Calculations on Ca2Ga2SiZn [P-6m2, no. 187] with DFT-PBEsol yield an Allen–Dynes logarithmic average frequency of 11.7 meV and a product λ⟨ω²⟩ of EPC constant and mean square phonon frequency of 89 meV².

With DFT (r2SCAN), we obtain for CaGe2Ru2 [I4/mmm, no. 139] a formation energy of -0.56 eV atom⁻¹.

With r2SCAN+D4, we obtain for As3Ge2Li [Cc, no. 9] a mass per unit volume of 4.62 g/cm^3.

Calculations on Ir2LiTi [I4/mmm, no. 139] (element: Ir) with DFT (r2SCAN) yield an average screening contribution to the Ir 4f7/2 shift of 0.23 eV.

Calculations on InSe2Ta [P-6m2, no. 187] with DFT (r2SCAN) yield a calculated VBM–CBM gap of 0.00 eV.

With a symmetry test for polarity (on r2SCAN's structure), we obtain for CsNb2NdO7 [P4/mmm, no. 123] an intrinsic coercive electric field E_c of 0.0 MV/cm.

With PBE0, we obtain for BP (boron monophosphide) [R3m, no. 160] a calculated E_g (direct) of 4.55 eV and a mass per unit volume of 3.00 g/cm^3. Measurements on BP (F-43m) find a smallest direct gap of 4.25 eV (film, photo- and electroreflectance). Measurements on BP (sphalerite, F-43m) find a density of 2.97 g/cm³ (theoretical (X-ray) density).

With DFT-PBEsol, we obtain for AsPd2 [Fm-3m, no. 225] a V/N of 16.5 Å3/atom. Measurements on AsPd2 (Cmc21) find a volume of 14.98 Å³/atom (diffraction).

With r2SCAN+rVV10, we obtain for Br3NaSe3Zr2 [P31m, no. 157] a formation energy of -1.55 eV atom⁻¹.

With PBEsol, Reuss's bound at 300 K, we obtain for ThAlGeSi [Cmcm] a PBEsol Reuss bulk modulus K_R at 300 K of 92 GPa.

With HSE06, of the electrons alone, at long wavelengths, we obtain for O13Pb3Ta4 [R3m, no. 160] a birefringence Δn of 0.087 and a n of 2.202.

Calculations on GeNa3NiSr [P21/m, no. 11] with DFT (r2SCAN) yield a V/N of 30.2 Å3/atom.

With DFT (r2SCAN), we obtain for Pb2Sb2O7 (lead pyroantimonate) [Ima2, no. 46] a mass per unit volume of 8.24 g/cm^3, a formation energy with respect to competing phases of 3 meV per atom and a cohesive energy of 4.29 eV atom⁻¹.

With DFT (r2SCAN), we obtain for Ba3Ge2S [Cmmm, no. 65] a formation energy of -1.24 eV atom⁻¹.

With r2SCAN+rVV10, we obtain for BrCaSi [P-3m1, no. 164] a −Re(ε)/Im(ε) at a wavelength of 633 nm of 0.00 and a 633 nm reflectivity of 26 %.

Calculations on Sr2LuSbO6 [Fm-3m] with r2SCAN, of the electrons alone, at long wavelengths yield a n of 1.930 and a birefringence Δn of 0.000.

With DFT (r2SCAN), we obtain for BiO6Sr2V [Cmc21, no. 36] a V/N of 16.5 Å3/atom.

Calculations on HgHCO3 [C2/m, no. 12] with HSE06+D3 yield a calculated VBM–CBM gap of 4.81 eV.

With r2SCAN+rVV10, we obtain for CrISe [F-43m, no. 216] a max. atomic moment of 2.98 μ_B, a net magnetization of 0.43 T and an energy gain of the FM state over the most stable alternative spin configuration of 2.9 meV per magnetic atom.

Calculations on HSeZr [P-6m2, no. 187] with r2SCAN+rVV10 yield a net spin moment of 0.00 μB per atom.

Calculations on B4IrV3 [P-6m2, no. 187] with DFT (r2SCAN) yield a calculated VBM–CBM gap of 0.00 eV.

Calculations on KNaO3Pb2 [C2, no. 5] with DFT (r2SCAN) yield a formation energy of -1.38 eV atom⁻¹.

With self-consistent phonons (a learned potential corrected by r2SCAN+rVV10, on DFT's structure as the potential relaxed it when warm), we obtain for K2Te3 [Pnma] an anharmonicity measure σ at 300 K from SCPH with an r2SCAN+rVV10-corrected potential of 0.30.

Calculations on GaF (gallium(I) fluoride) [P4/nmm, no. 129] with DFT (r2SCAN) yield a V/N of 16.1 Å3/atom.

With DD-r2SCANH, we obtain for NaN3 (sodium azide) [R-3m, no. 166] a calculated VBM–CBM gap of 7.81 eV.

Calculations on Cl3F3RbV [P1, no. 1] (treated as non-magnetic) with r2SCAN+rVV10 yield a mass per unit volume of 2.97 g/cm^3 and a cohesive energy of 3.87 eV atom⁻¹.

With hybrid DFT (HSE06), we obtain for HNSi2Sr6 [P4/m, no. 83] a calculated VBM–CBM gap of 0.78 eV.

With r2SCAN, from the optical spectrum, we obtain for Au2Sc2Sn [P4/mbm, no. 127] a ħω_p (Drude) of 4.14 eV.

With DFT (r2SCAN), we obtain for O5PtZn4 [P42/mmc, no. 131] a mass per unit volume of 7.40 g/cm^3, a formation energy with respect to competing phases of 44 meV per atom and a cohesive energy of 3.95 eV atom⁻¹.

With r2SCAN, of the electrons alone, at long wavelengths, we obtain for LiNaS [P4/nmm, no. 129] a n of 1.899 and a birefringence Δn of 0.014.

Calculations on CdSiY2Zn2 [P3m1, no. 156] with DFT (r2SCAN) yield a mass per unit volume of 5.95 g/cm^3, a cohesive energy of 3.31 eV atom⁻¹ and a total DOS at the Fermi energy of 0.161 per eV per atom.

With r2SCAN+rVV10, we obtain for pyrite-type MgSe2 [Pa-3] a V/N of 22.3 Å3/atom.